* hexagonal Sn<sub>3</sub>Pt<sub>2</sub>Co (No. 194): r2SCAN (remark: the magnetic order is undecided) net spin moment 0.00 μ_B/atom
* tetragonal TaAuCu<sub>2</sub>Te<sub>4</sub> (No. 111): r2SCAN+rVV10 net spin moment 0.00 μ_B/atom
* trigonal Mo<sub>3</sub>GaTe<sub>3</sub> (No. 147): r2SCAN+rVV10 net spin moment 0.00 μ_B/atom
* PrSi (I41/amd): revTPSS (remark: 4f moments left out) net spin moment 0.00 μ_B/atom [lab value: PrSi (FeB-type orthorhombic, Pnma): saturation moment per atom 1.44 μB (single crystal, 2 K, isothermal magnetisation)]
* tetragonal MgNa<sub>2</sub>GeTe<sub>4</sub> (No. 121): r2SCAN+rVV10 net spin moment 0.00 μ_B/atom
* monoclinic AuPtRu<sub>3</sub>Ti<sub>3</sub> (No. 10): r2SCAN net spin moment 0.00 μ_B/atom
* rhombohedral Al<sub>20</sub>Mg<sub>2</sub>Na<sub>4</sub>O<sub>33</sub>F<sub>2</sub> (No. 166): r2SCAN net spin moment 0.00 μ_B/atom
* monoclinic Cd<sub>2</sub>Na<sub>3</sub>SbO<sub>6</sub> (No. 15): r2SCAN net spin moment 0.00 μ_B/atom
* rhombohedral AlZr (No. 166): r2SCAN net spin moment 0.00 μ_B/atom
* hexagonal GaScO<sub>3</sub> (No. 194): r2SCAN net spin moment 0.00 μ_B/atom
* cubic Li<sub>6</sub>O<sub>5</sub>AsCl (No. 216): r2SCAN net spin moment 0.00 μ_B/atom
* triclinic RhTa<sub>2</sub>F<sub>12</sub>·2H<sub>2</sub>O (No. 2): r2SCAN+rVV10 net spin moment 0.00 μ_B/atom
* Gd7Cu16MnO32 (P2): r2SCAN+U (remark: the magnetic order is undecided) net spin moment 0.09 μ_B/atom
* tetragonal Ta<sub>7</sub>OsK<sub>8</sub>O<sub>23</sub>N (No. 99): r2SCAN net spin moment 0.00 μ_B/atom
* cubic ordered Sr<sub>0.25</sub>Ca<sub>0.75</sub>O (No. 221): HSEsol net spin moment 0.00 μ_B/atom
* PbZrO3 (R3c): r2SCAN net spin moment 0.00 μ_B/atom
* orthorhombic Ir<sub>3</sub>Ni<sub>2</sub>B<sub>3</sub> (No. 44): r2SCAN net spin moment 0.00 μ_B/atom
* monoclinic Cr<sub>5</sub>Bi<sub>2</sub>O<sub>18</sub> (No. 5): r2SCAN+rVV10 net spin moment 0.00 μ_B/atom
* tetragonal ordered Mg<sub>0.5</sub>Hg<sub>0.5</sub>SiP<sub>2</sub> (No. 82): r2SCAN+rVV10 net spin moment 0.00 μ_B/atom
* tetragonal AgI (No. 129): HSE06+D3 net spin moment 0.00 μ_B/atom
* wurtzite BeSe (No. 186): r2SCAN net spin moment 0.00 μ_B/atom
* tetragonal Ca<sub>7</sub>LiTe<sub>8</sub>F<sub>48</sub> (No. 107): r2SCAN (remark: the magnetic order is undecided) net spin moment 0.02 μ_B/atom
* trigonal Hf<sub>2</sub>KSbS<sub>6</sub> (No. 162): r2SCAN net spin moment 0.00 μ_B/atom
* tetragonal TcSc<sub>2</sub> (No. 139): r2SCAN net spin moment 0.00 μ_B/atom
* cubic MoMgRa<sub>2</sub>O<sub>6</sub> (No. 225): r2SCAN net spin moment 0.00 μ_B/atom
* trigonal Al<sub>2</sub>Mg<sub>3</sub>Li<sub>2</sub>Te<sub>2</sub>Se<sub>5</sub> (No. 164): r2SCAN+rVV10 net spin moment 0.00 μ_B/atom
* langasite-type HfGa<sub>5</sub>La<sub>3</sub>O<sub>14</sub>: r2SCAN net spin moment 0.00 μ_B/atom
* monoclinic Cd<sub>2</sub>SbBr<sub>2</sub> (No. 14): r2SCAN+D4 net spin moment 0.00 μ_B/atom
* La2CuRhO6 (P21/c): r2SCANh net spin moment 0.20 μ_B/atom
* rhombohedral Fe<sub>2</sub>ZnO<sub>4</sub> (No. 148): r2SCAN+U net spin moment 0.00 μ_B/atom
* triclinic Ga<sub>7</sub>MnCuAg<sub>7</sub>O<sub>8</sub>S<sub>8</sub> (No. 1): r2SCAN net spin moment 0.00 μ_B/atom
* cubic HgSi<sub>2</sub>O<sub>4</sub> (No. 216): r2SCAN net spin moment 0.00 μ_B/atom